Computed values

compound & symmetry & case & measured & theory & remark & result \\
\hline
(010) Bi5 Sb7 surface & Cm & d$_{slab}$ = 6.6 Å & - & DFT-r2SCAN & - & electron affinity 4.34 eV \\
Bi1 Br6 K1 Na2 & R3 & neutral native potassium interstitial, 30-atom simulation cell & - & LC-ωPBE & doubtful & theoretical widest gap near the Fermi level 6.399 eV \\
Ga1 Hg1 I1 Te1 & P3m1 & - & - & DFT (LDA) & - & elastic constant C44 18.20 GPa; Poisson's ratio (Hill average) 0.298 \\
(100) Pd2 Sb1 Sr1 surface & Pnma & d$_{slab}$ = 3.9 Å & - & r²SCAN+SOC & - & density of states within about 0.2 eV of the Fermi level 0.928 states/eV per atom \\
(100) Co1 V7 surface & I4/mmm & d$_{slab}$ = 8.2 Å & - & DFT-PBEsol & - & density of states within about 0.2 eV of the Fermi level 1.150 states/eV per atom \\
Br2 Cl1 Cs2 F3 & P3m1 & - & - & SevenNet-l3i5+D3(BJ) (machine-learned potential) & doubtful: it relaxed to a cell whose proportions differ from the given one's by over 8% & bulk modulus 10 GPa \\
CaFeNiSi2 & I-4m2 & - & - & WC & doubtful: it includes the strain energy of another functional's geometry & energy of formation -0.60 eV/atom \\
(100) Hf1 Pt2 Sc1 Sr1 surface & I-4m2 & d$_{slab}$ = 4.5 Å & - & mBEEF & - & work function 3.02 eV \\
(001) Al1 Na1 Se2 surface & C2/m & d$_{slab}$ = 5.6 Å & - & DFT-HSE06 & - & surface energy 0.48 J/m2 \\
Pd13Ag3 & Amm2 & Cu substituting for Pd (site 5 of 7), 1 in 26 & - & SevenNet-0 (machine-learned potential) & - & substitution energy -0.10 eV \\
Mo1 S3 Te5 W3 & P1 & neutral interstitial hydrogen atom, 24-atom simulation cell & - & LAK & - & theoretical widest gap near the Fermi level 0.400 eV; theoretical gap between filled and empty levels 0.000 eV \\
(100) Ga1 Ge2 Ni2 surface & Pmmn & d$_{slab}$ = 4.0 Å & - & r²SCAN+rVV10 & - & density of states within about 0.2 eV of the Fermi level 0.500 states/eV per atom \\
TiTa2V3C3 & P3m1 & W substituting for V (site 1 of 3), 1 in 12 & - & DFT-PBEsol & - & substitution energy 0.28 eV \\
Ni2 V1 Zn1 & P4/mmm & neutral interstitial oxygen atom, 32-atom simulation cell & - & DFT-PBEsol & - & density of states within about 0.4 eV of the Fermi level 0.748 states/eV per atom \\
C1 Mn2 Sc2 Si2 & I4/mmm & titanium-on-scandium substitution, 1/10 substitution & - & PET-OMat-S (machine-learned potential) & - & substitution energy 0.27 eV \\
(110) Co1 Fe2 surface & I4/mmm & d$_{slab}$ = 7.9 Å & - & DFT-r2SCAN & - & surface energy 2.70 J/m2 \\
(001) Mn2 Ni1 Pt6 surface & Fmmm & d$_{slab}$ = 17.4 Å & - & DFT-r2SCAN & not the ground state & work function 5.02 eV \\
Ga2 Se2 Te1 & I4$_1$md & bismuth-on-gallium substitution, 1/16 substitution & - & PBEsol+D3 & doubtful: it includes the strain energy of another functional's geometry & substitution energy 1.64 eV \\
HoSb & Fm-3m & - & - & DFT (LDA) & - & net moment 1.87 μB/atom \\
Pt1 Y2 Zn3 & Pmm2 & neutral zinc vacancy (next to 2 Pt and 1 Zn), 24-site supercell, all Δμ = 0 relative to the elemental phases & - & DFT-PBEsol & - & defect formation energy 1.26 eV \\
Mg4RhAu2Ag & R-3m & (11-20) surface, 9.1 Å film & - & DFT-PBEsol & - & surface energy 1.12 J/m2 \\
Re2 S1 Se3 & P-1 & two-dimensional structure, 2 monolayers & - & HSE06+D3 & - & mean distance to the nearest neighbour 2.403 Å; height between the outermost atoms 9.839 Å; mean spacing of the layers 6.404 Å \\
La1 Mn2 O7 Sr2 & I4mm & - & La1 Mn2 O7 Sr2 (bilayer Ruddlesden-Popper, tetragonal, type-A AFM, I4/mmm): ordered moment = 2.63 μB (for Mn, 20 K, single crystal neutron diffraction) & DFT-r2SCAN & - & density of states within about 0.4 eV of the Fermi level 0.092 states/eV per atom; spin polarisation near the Fermi level 99.76 %; largest spin moment on one atom 3.103 μB \\
SiBiTe3 & R-3 & sheet, 2 layers & - & r²SCAN+D3(BJ) & - & electron affinity 3.85 eV \\
H4 I1 P1 & P4/nmm & tin-on-phosphorus substitution, 1/8 substitution & - & rVV10 & - & net spin moment of the cell 1 μB; largest spin moment on one atom 0.077 μB \\
Al2AsSb & Pmc21 & (010) surface, 14.4 Å film & - & PET-MAD-S 1.6 (machine-learned potential) & - & surface energy 0.62 J/m2 \\
Cr4 Nb1 Ta1 & I-4m2 & - & - & AM05 & doubtful: it includes the strain energy of another functional's geometry & energy of mixing from TaCr2 and NbCr2 in the Fd-3m structure 0.260 meV/atom \\
Ba2 O6 U1 Zn1 & Fm-3m & - & - & DFT-HSE06 & - & theoretical widest gap near the Fermi level 3.727 eV; theoretical gap between filled and empty levels 3.727 eV \\
InGaNAs & P3m1 & (11-20) surface, 7.5 Å film & - & DFT-r2SCAN & - & theoretical smallest direct gap 0.831 eV \\
BaAgGa6 & P4/mmm & neutral N interstitial, 32-atom cell, from the pure elements & - & DFT-PBEsol & - & defect formation energy 0.49 eV \\
Ga2 N1 P1 & P1 & - & - & evGW0@PBEsol & - & theoretical band gap 1.17 eV \\
Co3 Fe2 & R-3m & - & - & WC & - & net moment 2.05 μB/atom \\